First-principles data

PBEsol run on TaHfSi₂ (R3̄m) finished: ΔE_f = -0.35 eV per atom
r2SCAN run on Cd₃Se₂Te (P6₃mc) finished: ΔE_f = -0.67 eV per atom
MACE-MPA-0 (machine-learned potential) run on AlCuPBr (R3m) (remark: doubtful: it includes the strain energy of another functional's geometry) finished: ΔE_f = -0.17 eV per atom
PBEsol+D3(BJ) run on MgO (P4₂/mnm) (remark: doubtful: it includes the strain energy of another functional's geometry) finished: ΔE_f = -2.66 eV per atom; vs experimental value: MgO (NaCl type, Fm-3m): formation enthalpy -601.7 kJ/mol (298 K)
LDA run on ordered Hf₀.₅Ti₀.₅O₂ (P2/c) finished: ΔE_f = -3.67 eV per atom; vs experimental value: HfTiO4 (orthorhombic alpha-PbO2 type, disordered, Pbcn): formation enthalpy -2034 kJ/mol (powder, 298 K, oxide-melt solution calorimetry with tabulated oxide enthalpies)
SevenNet-0 (machine-learned potential) run on InAlAsSb (P3m1) finished: ΔE_f = -0.22 eV per atom
AM05 run on Zn4SeS3 (P-43m) finished: ΔE_f = -0.69 eV per atom
rVV10 run on CrVP₂Se₈ (C2) finished: ΔE_f = -0.24 eV per atom
SevenNet-l3i5 (machine-learned potential) run on ordered ZnS₀.₅Te₀.₅ (R3m) finished: ΔE_f = -0.57 eV per atom
LDA run on MoTaN₂ (P3̄m1) finished: ΔE_f = -1.11 eV per atom
SevenNet-0+D3(BJ) (machine-learned potential) run on MgCdS2 (R3m) finished: ΔE_f = -1.09 eV per atom
PBE run on ordered HgS₀.₅Se₀.₅ (P3m1) (remark: doubtful) finished: ΔE_f = -0.21 eV per atom
PET-OMAD-S (machine-learned potential) run on GaAl₃Li₄C₄ (P4̄3m) finished: ΔE_f = -0.07 eV per atom
LDA run on Si₃GeC₂O₄ (C2) (remark: doubtful: it includes the strain energy of another functional's geometry) finished: ΔE_f = -1.52 eV per atom
PBE run on Fe4Pt3Pd (Cmmm) finished: ΔE_f = -0.19 eV per atom
PBE run on SnMgO₂ (P2₁/m) finished: ΔE_f = -1.83 eV per atom
r2SCAN run on InGa3Sb4 (P-43m) finished: ΔE_f = -0.22 eV per atom
PBE run on GaAl5As2P4 (Pm) finished: ΔE_f = -0.54 eV per atom
PBE run on CuSe₂ (Pnnm) finished: ΔE_f = -0.09 eV per atom; vs experimental value: formation enthalpy -43.1 kJ/mol (at 298 K, by calorimetry)
LDA run on GaAl₅As₃I₃ (Cm) (remark: doubtful: it includes the strain energy of another functional's geometry) finished: ΔE_f = -0.28 eV per atom
SevenNet-0 (machine-learned potential) run on tetragonal LaC₂ finished: ΔE_f = -0.26 eV per atom; vs experimental value: formation enthalpy -17 kcal/mol (298 K)
PET-MAD-S 1.6 (machine-learned potential) run on ordered Hf₀.₂Ti₀.₈N (R3̄m) finished: ΔE_f = -1.96 eV per atom
PBEsol run on InC (P6₃/mmc) finished: ΔE_f = 1.39 eV per atom
r2SCAN run on Al₂Ga₄P₃N₃ (Pm) (remark: doubtful: it includes the strain energy of another functional's geometry) finished: ΔE_f = -0.54 eV per atom
PET-OMat-S (machine-learned potential) run on Ga2Al4P3Sb3 (Pm) finished: ΔE_f = -0.27 eV per atom
PBEsol run on ordered W₀.₅Mo₁.₅N (Imm2) finished: ΔE_f = -0.40 eV per atom
LDA run on Fe₈Mo₃Ti (P3m1) finished: ΔE_f = -0.23 eV per atom
SCAN run on Ga₂AlIn₃P₅As (P1) (remark: doubtful: it includes the strain energy of another functional's geometry) finished: ΔE_f = -0.40 eV per atom
SevenNet-l3i5+D3(BJ) (machine-learned potential) run on CdLi₃Na₃Br₈ (C2/m) finished: ΔE_f = -1.62 eV per atom
SevenNet-l3i5+D3(BJ) (machine-learned potential) run on Sb₃In₂GaSe₆Te₃, nanosheet finished: ΔE_f = -0.27 eV per atom
PBE+D3(BJ) run on SnTiS₄ (P2/m), nanosheet, number of layers: 1 finished: ΔE_f = -0.82 eV per atom
PBE run on spinel Co₂FeO₄ finished: ΔE_f = -1.13 eV per atom